Calculated properties

## LaNbO3(TeO3) in P-1, (01-1) surface
r²SCAN results
surface formation energy: 0.72 J m⁻²

## SrSbF5 in Pbcm
r²SCAN results
theoretical density: 4.67 g cm⁻³
formation energy with respect to competing phases: -32 meV atom⁻¹
cohesive energy: 4.52 eV/atom

## LaBiO3 in C2/c
r2SCAN+rVV10 results
net magnetic moment μ: 0.00 μB per atom

## HgCd2Te2Se in Cm
HSE results
theoretical electronic band gap: 0.88 eV

## Mn3Co in Cmcm, (001)-oriented surface
r²SCAN results
work function φ: 4.59 eV

## La2FeO5 in Pnma
r2SCAN+U results
theoretical density: 5.66 g cm⁻³
formation energy with respect to competing phases: 82 meV atom⁻¹
total DOS at the Fermi energy: 0.09 per eV per atom

## SrZrO3 in Pnma
an estimate of Ce³⁺'s light (PBEsol ΔSCF and a learned potential's force constants) results
predicted Stokes shift ΔS of the Ce³⁺ activator: 0.65 eV
estimated spectral width of each of the two luminescence bands of trivalent cerium at 300 K: 321 meV

## Tm2Co3Si5 in C2/c
r²SCAN results
V/N: 14.2 Å^3/atom

## NaSr7Mg16O24 in Cm
PBE0 results
V/N: 12.2 Å^3/atom

## Ba3In4Bi4 in Immm, (011)-oriented surface
RPBE results
adsorption energy of intact CO2 (RPBE): -0.15 eV

## La7Tl3N2 in Cmmm
r²SCAN results
V/N: 27.8 Å^3/atom

## Nb4AlC3 in P63/mmc
r²SCAN results
average surface energy of the equilibrium crystal shape: 2.31 J m⁻²
area fraction of the dominant facet family in the Wulff shape: 45 %
degree of flatness of the equilibrium particle shape: 1
elongation of the crystal's equilibrium form: 1.17
equilibrium crystal shape (ECS) sphericity Ψ: 0.93
5 nm particle formation energy: -0.409 eV/atom

## HgZnS2 in R3m
r2SCAN+rVV10 results
ΔEf: -0.55 eV/atom

## Ca7Sn16TcO32 in Cm
r²SCAN results
remark: with spin-orbit coupling
formation energy with respect to competing phases: 141 meV atom⁻¹

## Cu(C5H3O2N2)(N3) in C2/c
r2SCAN+rVV10 results
barrier height for layer gliding: 9.85 meV Å⁻²
interlayer sliding barrier (at the harder gap if there are two): 9.85 meV Å⁻²

## Sc2CuGa8 in P4/mmm, point defect Ni_i
r²SCAN results
binding energy of a single interstitial Ni atom: 0.77 eV
relaxation volume of one Ni interstitial: 7.3 Å^3
net cell magnetic moment change ΔM for one added Ni atom: 0.00 μB

## AsTeS5 in P1
r2SCAN+rVV10 results
bulk modulus K: 10 GPa

## Ti3Mo2Tc3 in Immm
RPBE results
remark: −2.76 eV and −3.00 eV on other faces
sulfur adsorption energy calculated with the RPBE functional: -2.78 eV

## Ba2GaN in Pnma, (013) surface
r²SCAN results
surface formation energy: 0.45 J m⁻²

## In7CrAs8S32 in C2
r2SCAN+rVV10 results
V/N: 25.1 Å^3/atom

## AgCd in Pm-3m, (110) surface
r²SCAN results
work function φ: 4.41 eV

## schmitterite (UTeO5), (100)-oriented surface
r2SCAN+D3 results
remark: the crystal distorts in a learned potential
semilocal ionisation potential IP = E_vac − EV: 6.62 eV
E_vac − E_CBM (semilocal DFT): 4.29 eV

## WSi in P4/nmm, (110)-oriented surface, slab: large
r²SCAN results
fluorine adsorption energy calculated with the r²SCAN functional: -1.04 eV

## L12 MnZn3 in Pm-3m
r²SCAN results
theoretical density: 7.54 g cm⁻³
formation energy with respect to competing phases: -20 meV atom⁻¹
cohesive energy: 2.01 eV/atom
total DOS at the Fermi energy: 0.37 per eV per atom